Computed values

- ZnWSe4 (P21212): r²SCAN computed energy gap 0.00 eV
- RaAg2SiSe4 (I222): r²SCAN electron band mass 0.22 mₑ
- antimony arsenide (SbAs) (Imm2): HSE06+D3(BJ) (remark: doubtful) DOS within ~0.4 eV of E_F 0.078 states/eV per atom
- CdPd2Ag (Fm-3m): OFR2 cell volume per atom 16.1 Å^3/atom
- TlTaF8 (Amm2): HSE cell volume per atom 14.0 Å^3/atom
- Cd3ZnS2Te2 (P3m1): SevenNet-0 (machine-learned potential) lowest Γ-point phonon frequency excluding acoustic modes (imaginary reported as negative) 22.17 cm-1
- C10H18Br2N4S2Sn (P-1), -1.2% uniaxial strain along [010]: PET-MAD-S 1.6+D3(BJ) (machine-learned potential) applied uniaxial stress (σ > 0 for tension) -0.301 GPa
- ordered Zr0.25Ti1.75N (Amm2), +2.4% uniaxial strain along [100]: r²SCAN DOS within ~0.4 eV of E_F 0.494 states/eV per atom, strain energy E_s 8.420 meV atom⁻¹, applied uniaxial stress (σ > 0 for tension) 8.705 GPa
- Pb4SnS2Se3 (R-3m): BEEF-vdW computed energy gap 0.31 eV
- LaRuC2 (P41): GGA-PBEsol DOS within ~0.4 eV of E_F 0.530 states/eV per atom, ΔE relative to Cmcm 47.49 meV atom⁻¹
- Ti4S2Se5Te (P3m1): r2SCAN+D3(BJ) formation energy per atom -1.31 eV/atom
- Pb2CSn (Ama2), +1% biaxial strain in the (001) plane: GGA-PBEsol DOS within ~0.2 eV of E_F 0.342 states/eV per atom, strain energy E_s 1.352 meV atom⁻¹, mean in-plane normal stress in the tension-positive convention 1.019 GPa
- Ti8Co3Cu (C222): PET-OMat-S (machine-learned potential) lowest Γ-point phonon frequency excluding acoustic modes (imaginary reported as negative) 69.66 cm-1
- C2H2N2S2 (Pbca), at 3 GPa: r2SCAN+D3(BJ) lowest Γ-point phonon frequency excluding acoustic modes (imaginary reported as negative) 43.81 cm-1
- BaCu4As2 (R-3m), +0.8% biaxial strain in the (0001) plane: PET-OMat-S (machine-learned potential) cell volume per atom 18.4 Å^3/atom [expt.: unstrained BaCu4As2 (R-3m): volume = 18.09 Å³/atom (diffraction)]
- ordered HgSe0.8Te0.2 (P3m1): HSE03 computed energy gap 0.00 eV
- ordered MnIn0.5Ga0.5 (P4/mmm): PBEsol+DMFT highest long-lived on-site d-electron moment in the paramagnetic (PM) phase 2.921 μ_B, max. d-shell μ_inst 3.217 μ_B
- LaMnNP (P4/nmm), +1.5% biaxial strain in the (001) plane: HSE DOS within ~0.2 eV of E_F 0.097 states/eV per atom, spin polarization around the Fermi energy 17.59 %, largest local spin magnetic moment μ_spin 2.074 μ_B
- Cs2SeI6 (Fm-3m): HSE computed energy gap 1.54 eV
- MgSn4N5 (Immm): PET-MAD-S 1.6 (machine-learned potential) bulk modulus 156 GPa
- CoNi2PdGe4 (Pm): PET-OMat-S (machine-learned potential) lowest Γ-point phonon frequency excluding acoustic modes (imaginary reported as negative) 95.34 cm-1
- Pt4Cu3Al (I4/mmm): r2SCAN+rVV10 DOS within ~0.2 eV of E_F 0.376 states/eV per atom
- Mg2Ge2Sb3P (C2): HISS+SOC computed direct gap E_g,dir 1.332 eV
- ZrRuSi (P21/m): HSE formation energy per atom -1.04 eV/atom